- trigonal Sc2CI2 (P-3m1, no. 164): r2SCAN+D3(BJ) calculated smallest direct gap 1.417 eV
- NbVBr6 (P-31m): MS0 largest spin moment on one atom 2.422 μB
- tetragonal TaTiCoIn (P4mm, no. 99): LDA calculated band gap 0.00 eV
- rhombohedral Ta3W4 (R3m, no. 160): EAM (force field) lowest optical phonon at the zone centre (negative if imaginary) 109.5 cm⁻¹
- orthorhombic Y3Cu4As4 (Immm, no. 71): HSEsol calculated band gap 0.00 eV
- In3GaSe4 (R3m), +1% biaxial strain in the (0001) plane: HSE06+D3 calculated band gap 1.01 eV
- tetragonal NbAl8 (I4/mmm, no. 139): HSE06 volume 16.3 Å³ per atom
- orthorhombic ReFe2Si3 (Cmmm, no. 65): r2SCAN (remark: doubtful) lowest optical phonon at the zone centre (negative if imaginary) 155.0 cm⁻¹
- monoclinic CaTa2Sb2O11 (Cm, no. 8): r2SCAN volume 15.0 Å³ per atom
- orthorhombic BaPbTi2O6 (Amm2, no. 38), ε_[010] = +2.4%, uniaxial: r2SCAN energy relative to the unstrained cell 4.215 meV/atom, uniaxial stress, positive in tension 4.641 GPa
- orthorhombic C5H7F2N5 (Pnma, no. 62): rVV10 energy of formation -0.45 eV per atom
- tetragonal Ag2CdGeTe4 (I-42m, no. 121), ε_[100] = -3%, uniaxial: r2SCAN volume 32.1 Å³ per atom
- orthorhombic CdZn3S3Se (Amm2, no. 38): PBEsol volume 21.3 Å³ per atom
- V6Cu3Ag (Amm2), +1% biaxial strain in the (100) plane: PBEsol density of states within about 0.2 eV of the Fermi level 0.809 states/eV per atom, energy relative to the unstrained cell 2.485 meV/atom, mean in-plane stress, positive in tension 3.064 GPa
- orthorhombic BaCuO2 (Cmmm, no. 65): PBEsol volume 14.9 Å³ per atom
- tetragonal LaFeGa5 (P4/mmm, no. 123): PET-OMat-S (machine-learned potential) (remark: not the ground state) energy of formation -0.37 eV per atom
- Ba4TiRu3O12 (R-3m): r2SCAN lattice constant a 5.735 Å, lattice constant c 28.42 Å, density 6.722 g/cm³, mean distance to the nearest neighbour 2.162 Å, shortest distance from Ba to its first shell of neighbours 2.812 Å, longest distance from Ba to its first shell of neighbours 2.981 Å
- B27-TiB: PBEsol density of states within about 0.2 eV of the Fermi level 0.498 states/eV per atom
- CrV3P4 (Pm): r2SCAN density of states within about 0.2 eV of the Fermi level 0.514 states/eV per atom
- tetragonal Ta3Pb (I-42m, no. 121), (110) plane strained biaxially by -3%: HSE06 density of states within about 0.4 eV of the Fermi level 0.520 states/eV per atom, energy relative to the unstrained cell 33.09 meV/atom, mean in-plane stress, positive in tension -5.128 GPa
- orthorhombic Mn2C (Pnnm, no. 58): r2SCAN+SOC density of states within about 0.2 eV of the Fermi level 0.521 states/eV per atom, largest spin moment on one atom 2.399 μB, largest orbital moment on one atom, in size 0.013 μB
- ZrRuSi4C6 (Pmm2): r2SCAN density of states within about 0.4 eV of the Fermi level 0.227 states/eV per atom
- hexagonal KCdGeO3F (P-6m2, no. 187), cell parameters taken from KSrGeO3F: HSE06@PBE calculated smallest direct gap 2.158 eV
- orthorhombic B4NP2As (Pmm2, no. 25), 2 GPa: vdW-DF3-opt2 volume 13.7 Å³ per atom
- Co5Ni7 (C2/m): r2SCAN net moment 1.16 μB per atom
- USn3 (P4/mmm), +4.5% biaxial strain in the (110) plane: r2SCAN density of states within about 0.4 eV of the Fermi level 0.687 states/eV per atom, largest spin moment on one atom 2.512 μB
- tetragonal Sr4Zn (I4/mmm, no. 139), (100) plane strained biaxially by +1.2%: r2SCAN lattice constant c 27.63 Å, density 3.027 g/cm³, mean distance to the nearest neighbour 3.666 Å, shortest distance from Zn to its first shell of neighbours 3.420 Å, longest distance from Zn to its first shell of neighbours 3.420 Å, strain normal to the (100) plane -0.237 %
- FeSi-type RuSi: N12-SX calculated smallest direct gap 0.938 eV [experiment: band gap 0.26 eV (electrical transport)]
- cubic ZrOs2Sn (Fm-3m, no. 225): r2SCAN energy of formation -0.31 eV per atom
- stannite Cu2HgSnSe4 (I-42m, no. 121), (001) plane strained biaxially by -1%: r2SCAN strain normal to the (001) plane 1.342 %
- In5AlP5Bi (P3m1): PET-OMAD-S (machine-learned potential) (remark: without LO-TO splitting) top optical phonon 427 cm⁻¹
- A15 V3Si, ε_[110] = -1%, uniaxial: PBEsol volume 12.6 Å³ per atom [experiment: unstrained V3Si (Pm-3n): volume 13.24 Å³/atom (diffraction)]